Crystal, Space group, Case, expt., Functional, Volume [Å³ per atom]
1T-VS2, P-3m1, at 4.5 GPa, -, r²SCAN+D3(BJ), 15.6
VTi2SiC4, P3m1, -, -, PET-OMat-S (machine-learned potential), 12.1
monoclinic SrGe₅Te₆, "C2/m, No. 12", -, -, HSE, 28.8
A15 triniobium aluminide, -, -1.5% [001] uniaxial strain, -, HISS, 17.2
rhombohedral HfSn₅N₈, "R-3m, No. 166", -, -, GGA-PBEsol, 13.2
hexagonal NiZn₂Al, "P6₃/mmc, No. 194", -, -, r²SCAN, 13.6
Ag2HgSiSe2Te2, Pm, -, -, GGA-PBEsol, 27.7
tetragonal Mg₃NbIr₄, "I4₁/amd, No. 141", -, -, GGA-PBEsol, 14.9
Ru2Co3Si10, R-3m, at 10 GPa, -, r²SCAN, 12.8
tetragonal Co₄Ni₄N, "I4/mmm, No. 139", -, -, SevenNet-l3i5 (machine-learned potential), 10.4
cubic Mg₂Sc₆O, "Fm-3m, No. 225", -, -, MACE-MPA-0 (machine-learned potential), 21.1
chalcopyrite AgGaS2, I-42d, +0.8% biaxial strain in the (100) plane, unstrained AgGaS2 (I-42d): volume = 21.15 Å³/atom (diffraction), HSE, 21.8
TaW4Ru4, I4/mmm, -, -, GGA-PBEsol, 15.1
hexagonal MgSnSeTe, "P6₃mc, No. 186", -, -, rev-vdW-DF2, 31.4
rhombohedral KRbSn₂O₃, "R-3m, No. 166", -, -, GGA-PBEsol, 21.9
tetragonal mercury sulfide, "P4₂/mnm, No. 136", -, HgS (F-43m): volume = 25.05 Å³/atom (diffraction), r²SCAN, 27.5
Ga5Al3Te3Se5, P3m1, -, -, HSE06+D3, 27.5
hexagonal Ba₃As₂P, "P-62m, No. 189", -, -, AM05, 34.2
monoclinic Ca₂LaYCu₂Se₆, "Pm, No. 6", -, -, SevenNet-l3i5 (machine-learned potential), 25.4
cubic Rb₂InBiBr₆, "Fm-3m, No. 225", -, -, HSE, 41.6
orthorhombic CoAg₆Cu₅, "Immm, No. 71", -, -, GGA-PBEsol, 14.0
InGa5Al2P2As6, Fmm2, -3% biaxial strain in the (001) plane, -, r²SCAN, 22.0
Ba2Zn7Cd, P-4m2, +1% uniaxial strain along [110], -, SevenNet-0 (machine-learned potential), 23.6
tetragonal YRh₂GaGe, "P4/nmm, No. 129", -, -, GGA-PBEsol, 17.2